Simulation summary

r²SCAN+rVV10 gives CuZnO₄H₄ (Pm, no. 6) a net moment of 0.00 μB/atom.
r2SCAN gives GdMnRuH6 (F-43m) a largest atomic moment of 6.98 μB, a magnetisation of 0.43 T, a size of the spin polarisation at Fermi level of 86 % and a lead of parallel spins over the best other order of -44 meV per magnetic atom.
r2SCAN predicts that Be₂CaP₂ (P3̄m1, no. 164) has an energy of formation of -0.86 eV/atom.
r2SCAN gives CeIrSi2 (Cmcm) a density of 8.70 g/cm³, an energy above competing phases of 6 meV/atom, a cohesive energy of 6.11 eV/atom and a states at Fermi level of 0.93 per eV per atom.
r²SCAN+rVV10 predicts that ArCr2CCl2 (P-3m1) has a largest atomic moment of 2.39 μB, a magnetisation of 0.00 T and a lead of parallel spins over the best other order of -372 meV per magnetic atom.
r²SCAN+rVV10 gives Ni₂GeSe₄ (P4̄m2, no. 115) a density of 5.63 g/cm³, an energy above competing phases of 100 meV/atom, a cohesive energy of 3.78 eV/atom and a states at Fermi level of 0.36 per eV per atom.
PBE predicts that AgF4 (I41md) has a largest atomic moment of 0.21 μB, a magnetisation of 0.00 T, a size of the spin polarisation at Fermi level of 0.0 % and a lead of parallel spins over the best other order of -14 meV per magnetic atom.
r²SCAN+U+rVV10 gives WNCl₂ (Imm2, no. 44) an energy of formation of -0.57 eV/atom.
r2SCAN gives Cu3Zn2In3S8 (P-4) (species: H2O, start: crystal) an energy given off on taking up H2O of 0.65 eV per molecule and a mass that the first step takes up as H2O of 0.0 %.
HSE06 gives TlFeO2 (R3) a calculated band gap of 3.06 eV.
r²SCAN+rVV10 gives Li3AuO3 (P42/mnm) a volume of 10.4 Å³/atom. When it is measured, the volume is 10.60 Å³/atom (diffraction).
r2SCAN gives BiAsO₄ (C2/c, no. 15) a net moment of 0.00 μB/atom.
r²SCAN+U+rVV10 predicts that TiCo₂O₄ (Cmmm, no. 65) has a net moment of 0.00 μB/atom.
r2SCAN predicts that NaK₃O₂ (P4̄m2, no. 115) has an energy of formation of -1.16 eV/atom.
r2SCAN predicts that TaBaS₃ (P6₃/mmc, no. 194) has a density of 5.82 g/cm³, a cohesive energy of 5.53 eV/atom and a states at Fermi level of 0.23 per eV per atom. Measurements on it find a density of 5.8 g/cm³ (hexagonal, BaVS3 type).
r²SCAN+rVV10 gives Ba2ZrSe4 (I4/mmm) (remark: the crystal is unstable) an energy to give off solid Se of 1.12 eV per Se atom.